DFT results

crystal & symmetry & case & method & remark & result & experiment \\
\hline
Ti$_2$N$_2$O & Cmc2$_1$ & -0.75% isotropic strain within the (010) plane & PBEsol & - & unit-cell parameter a 9.949 angstrom; cell parameter along the b axis 6.045 angstrom; unit-cell parameter c 5.386 angstrom; density 2.866 g/cm^3; average nearest-neighbor distance 1.841 angstrom; shortest O–neighbor distance in the first coordination shell 1.808 angstrom & - \\
Ni$_3$AgAl$_4$ & Cmmm & -0.75% isotropic strain within the (001) plane & PBEsol & - & unit-cell parameter a 6.015 angstrom; cell parameter along the b axis 11.75 angstrom; unit-cell parameter c 2.863 angstrom; density 6.433 g/cm^3; average nearest-neighbor distance 2.514 angstrom; shortest Ni–neighbor distance in the first coordination shell 2.484 angstrom & - \\
LiBaAs & P-6m2 & +2.4% biaxial strain in the (0001) plane & PBE & - & unit-cell parameter a 4.659 angstrom; unit-cell parameter c 4.588 angstrom; density 4.220 g/cm^3; average nearest-neighbor distance 2.972 angstrom; shortest Ba–neighbor distance in the first coordination shell 3.535 angstrom; d$_{max}$ from Ba to its first coordination shell 3.535 angstrom & - \\
Sc$_2$S$_3$ & C2/m & under uniaxial strain of +1% in the [010] direction & PBE & - & unit-cell parameter a 6.397 angstrom; cell parameter along the b axis 11.20 angstrom; unit-cell parameter c 6.374 angstrom; density 2.874 g/cm^3; average nearest-neighbor distance 2.562 angstrom; shortest S–neighbor distance in the first coordination shell 2.555 angstrom & unstrained Sc2S3 (orthorhombic, Fddd): density 2.91 g/cm³ (298 K) \\
RbNaLi$_2$Cl$_6$ & Pmm2 & under an applied pressure of 1.5 GPa & PBEsol & - & unit-cell parameter a 4.757 angstrom; cell parameter along the b axis 9.978 angstrom; unit-cell parameter c 4.586 angstrom; density 2.556 g/cm^3; average nearest-neighbor distance 2.562 angstrom; shortest Rb–neighbor distance in the first coordination shell 3.285 angstrom & - \\
TaTi$_2$VSi$_4$ & Pmmm & -2.4% isotropic strain within the (001) plane & PBE & - & unit-cell parameter a 3.441 angstrom; cell parameter along the b axis 4.321 angstrom; unit-cell parameter c 7.663 angstrom; density 6.411 g/cm^3; average nearest-neighbor distance 2.554 angstrom; shortest Si–neighbor distance in the first coordination shell 2.531 angstrom & - \\
spinel CdAl$_2$S$_4$ & - & - & PBEsol & - & unit-cell parameter a 10.25 angstrom; density 3.631 g/cm^3; average nearest-neighbor distance 2.433 angstrom & a = 10.24 Å (powder, experimental value quoted from ICSD 43025), density 3.65 g/cm³ (spinel, phase made at high pressure) \\
Hg$_3$Bi$_2$ & P$\bar{3}$m1 & - & PBE & doubtful & unit-cell parameter a 4.455 angstrom; unit-cell parameter c 9.972 angstrom & - \\
Pb$_3$Sn$_2$O$_7$ & I4/mmm & under an applied pressure of 15 GPa & PBEsol & - & unit-cell parameter a 3.957 angstrom; unit-cell parameter c 20.26 angstrom; density 10.16 g/cm^3; average nearest-neighbor distance 2.108 angstrom; shortest O–neighbor distance in the first coordination shell 1.979 angstrom; d$_{max}$ from O to its first coordination shell 2.031 angstrom & - \\
YTlNi$_2$F$_8$ & I422 & - & PBE+U & - & unit-cell parameter a 5.951 angstrom; unit-cell parameter c 10.27 angstrom & - \\
ordered Hf$_{0.25}$Ti$_{0.75}$O$_2$ & C222 & - & PBEsol & - & unit-cell parameter a 5.397 angstrom; cell parameter along the b axis 9.840 angstrom; unit-cell parameter c 5.403 angstrom; density 5.209 g/cm^3; average nearest-neighbor distance 1.937 angstrom & - \\
ordered Si$_{0.5}$Ge$_{0.5}$ & P3m1 & - & PBEsol & - & unit-cell parameter a 3.923 angstrom; unit-cell parameter c 12.86 angstrom; density 3.905 g/cm^3; average nearest-neighbor distance 2.386 angstrom; shortest Ge–neighbor distance in the first coordination shell 2.402 angstrom; d$_{max}$ from Ge to its first coordination shell 2.469 angstrom & - \\
trigonal FeS$_3$SeW & P3m1 & at p = 1.5 GPa & rev-vdW-DF2 & - & unit-cell parameter a 3.210 angstrom; unit-cell parameter c 11.49 angstrom; density 6.717 g/cm^3; average nearest-neighbor distance 2.365 angstrom; shortest Fe–neighbor distance in the first coordination shell 2.264 angstrom; d$_{max}$ from Fe to its first coordination shell 2.266 angstrom & - \\
Pb$_2$Si$_3$C$_3$Sn$_2$ & R3m & - & LDA & - & unit-cell parameter a 3.205 angstrom; unit-cell parameter c 59.69 angstrom; density 7.244 g/cm^3; average nearest-neighbor distance 2.251 angstrom & - \\
Cr$_5$Te$_8$ & P$\bar{3}$m1 & - & PBE & - & unit-cell parameter a 7.870 angstrom; unit-cell parameter c 6.169 angstrom; density 6.427 g/cm^3; average nearest-neighbor distance 2.729 angstrom; shortest Cr–neighbor distance in the first coordination shell 2.713 angstrom; d$_{max}$ from Cr to its first coordination shell 3.084 angstrom & - \\
Mn$_3$Ir$_5$C$_2$ & Amm2 & - & PBE & - & unit-cell parameter a 2.847 angstrom; cell parameter along the b axis 13.21 angstrom; unit-cell parameter c 13.78 angstrom & - \\
HfZr$_2$N$_3$ & I4/mmm & under uniaxial strain of +0.8% in the [001] direction & PBEsol & - & unit-cell parameter a 3.202 angstrom; unit-cell parameter c 13.71 angstrom; density 9.520 g/cm^3; average nearest-neighbor distance 2.244 angstrom; shortest Hf–neighbor distance in the first coordination shell 2.222 angstrom; d$_{max}$ from Hf to its first coordination shell 2.264 angstrom & - \\
In$_3$Ga$_5$N$_4$As$_4$ & P3m1 & under uniaxial strain of -1.5% in the [1$\bar{1}$00] direction & PBE & - & unit-cell parameter a 3.715 angstrom; unit-cell parameter c 25.22 angstrom; density 5.719 g/cm^3; average nearest-neighbor distance 2.224 angstrom; shortest In–neighbor distance in the first coordination shell 2.169 angstrom; d$_{max}$ from In to its first coordination shell 2.618 angstrom & - \\
Ag3Cu3N2 & P-4m2 & +1.5% uniaxial strain along [110] & PBE & - & unit-cell parameter a 4.101 angstrom; unit-cell parameter c 8.148 angstrom; density 6.574 g/cm^3; average nearest-neighbor distance 2.009 angstrom; shortest Cu–neighbor distance in the first coordination shell 1.897 angstrom; d$_{max}$ from Cu to its first coordination shell 2.050 angstrom & - \\
ordered Si$_{2.5}$Ge$_{0.5}$C$_2$ & Cm & under uniaxial strain of +0.5% in the [100] direction & PBEsol & - & unit-cell parameter a 10.84 angstrom; cell parameter along the b axis 3.157 angstrom; unit-cell parameter c 8.030 angstrom; density 3.616 g/cm^3; average nearest-neighbor distance 1.943 angstrom; shortest Si–neighbor distance in the first coordination shell 1.889 angstrom & - \\
Mg$_8$S$_4$Se$_3$Te & P3m1 & +1.5% isotropic strain within the (0001) plane & PBE & - & unit-cell parameter a 4.236 angstrom; unit-cell parameter c 26.98 angstrom; density 2.722 g/cm^3; average nearest-neighbor distance 2.529 angstrom; shortest S–neighbor distance in the first coordination shell 2.451 angstrom; d$_{max}$ from S to its first coordination shell 2.543 angstrom & - \\
In2Al5AsSb4P2 & Cm & -0.5% uniaxial strain along [100] & PBEsol & - & unit-cell parameter a 18.29 angstrom; cell parameter along the b axis 4.236 angstrom; unit-cell parameter c 10.38 angstrom; density 4.391 g/cm^3; average nearest-neighbor distance 2.522 angstrom; shortest P–neighbor distance in the first coordination shell 2.390 angstrom & - \\
Lu$_6$Co$_2$Al & Immm & - & PBE & - & unit-cell parameter a 9.048 angstrom; cell parameter along the b axis 9.260 angstrom; unit-cell parameter c 9.730 angstrom & - \\
Cu$_2$InGaTe$_4$ & I$\bar{4}$ & under uniaxial strain of +3% in the [001] direction & PBEsol & - & unit-cell parameter a 6.012 angstrom; unit-cell parameter c 12.54 angstrom; density 6.022 g/cm^3; average nearest-neighbor distance 2.599 angstrom; shortest Te–neighbor distance in the first coordination shell 2.553 angstrom; d$_{max}$ from Te to its first coordination shell 2.804 angstrom & - \\